Simulation summary

Crystal & Space group & System & Theory & Remark & Highest optical phonon frequency at Γ [cm⁻¹] & experimental value \\
\hline
TlCs$_4$Br$_5$ & I4, No. 79 & +1% biaxial strain in the (001) plane, other dimensions held & r2SCAN meta-GGA & without LO-TO splitting & 82 & - \\
La₃Y₂LuSb₃Bi₃ & Cm & - & r2SCAN meta-GGA & without LO-TO splitting & 159 & - \\
CaSr$_2$Te$_3$ & P$\bar{3}$m1, No. 164 & - & DFT (PBEsol) & without LO-TO splitting & 199 & - \\
PbSn$_3$Cs$_4$Sb$_4$ & P3m1, No. 156 & -0.8% biaxial strain in the (10-10) plane & DFT (PBEsol) & without LO-TO splitting & 158 & - \\
GeBi$_2$Te$_4$ & R$\bar{3}$m, No. 166 & -1.5% uniaxial strain along [0001], other dimensions held & GFN1-xTB (tight binding) & without LO-TO splitting & 178 & unstrained GeBi2Te4 (R-3m): highest zone-centre phonon 159.8 cm⁻¹ (single crystal, 4 K, Raman scattering) \\
ordered Si$_{0.5}$Ge$_{0.5}$ & P3m1, No. 156 & - & Tersoff (force field) & without LO-TO splitting & 447 & Si0.5Ge0.5 (diamond-type random alloy, Fd-3m): highest zone-centre phonon 490 cm⁻¹ (film, 300 K, Raman scattering) \\
Ca3WO6 & P21/c & +2.4% biaxial strain in the (100) plane, other dimensions held & DFT (PBEsol) & without LO-TO splitting & 768 & unstrained Ca3WO6 (P21/c): highest zone-centre phonon 811 cm⁻¹ (powder, Raman) \\
monoclinic B2 Ba1 Mg1 O5 & C2 & +1% biaxial strain in the (100) plane & SevenNet-0+D3(BJ) (machine-learned potential) & without LO-TO splitting & 1314 & - \\
BiZr$_2$NaTe$_2$ & R$\bar{3}$m, No. 166 & - & MACE-MPA-0 (machine-learned potential) & without LO-TO splitting & 183 & - \\
AgSeF6 & Fm-3m & on the lattice of AgTeF6 & DFT (PBEsol) & without LO-TO splitting & 435 & - \\
MnKSe$_2$ & I$\bar{4}$m2, No. 119 & - & HSE06 hybrid DFT & doubtful: it relaxed to a cell whose proportions differ from the given one's by over 8%; without LO-TO splitting & 246 & - \\
TaZrCN & P63mc & - & HSE06 hybrid DFT & without LO-TO splitting & 685 & - \\
Zn$_5$CdMgS$_7$ & R3m, No. 160 & - & MACE-MPA-0 (machine-learned potential) & without LO-TO splitting & 367 & - \\
Au$_3$AgCa$_8$ & P422, No. 89 & - & PET-MAD-S 1.6 (machine-learned potential) & without LO-TO splitting & 189 & - \\
GaZn$_2$CuTe$_4$ & I$\bar{4}$2m, No. 121 & - & Hartree-Fock & without LO-TO splitting & 206 & - \\
Bi$_4$O$_7$ & P$\bar{1}$, No. 2 & - & r2SCAN meta-GGA & without LO-TO splitting & 650 & - \\
ZrCu$_2$P$_2$ & P$\bar{3}$m1, No. 164 & +4.5% uniaxial strain along [0001], other dimensions held & DFT-LDA & without LO-TO splitting & 337 & - \\
ZnIrBa$_2$N & P4/mmm, No. 123 & +2% uniaxial strain along [110], other dimensions held & rev-vdW-DF2 & without LO-TO splitting & 783 & - \\
PbAgTeF & P4/nmm, No. 129 & at 6 GPa & r2SCAN meta-GGA & without LO-TO splitting & 258 & - \\
CaO$_2$ (calcium dioxide) & C2/c, No. 15 & +1% uniaxial strain along [010] & r2SCAN meta-GGA & without LO-TO splitting & 892 & - \\
NiAs-type magnesium telluride & - & - & DFT (PBEsol) & without LO-TO splitting & 306 & - \\
KCsSe & C2/m, No. 12 & on the lattice of CsTlSe & DFT (PBEsol) & without LO-TO splitting & 168 & - \\
cubic AlPt$_3$ & - & -1.5% uniaxial strain along [111] & r2SCAN meta-GGA & without LO-TO splitting & 223 & - \\
Cd$_2$RuSc$_2$ & I4/mmm, No. 139 & on the lattice of Sc2RuZn2 & PET-OMat-S (machine-learned potential) & without LO-TO splitting & 346 & - \\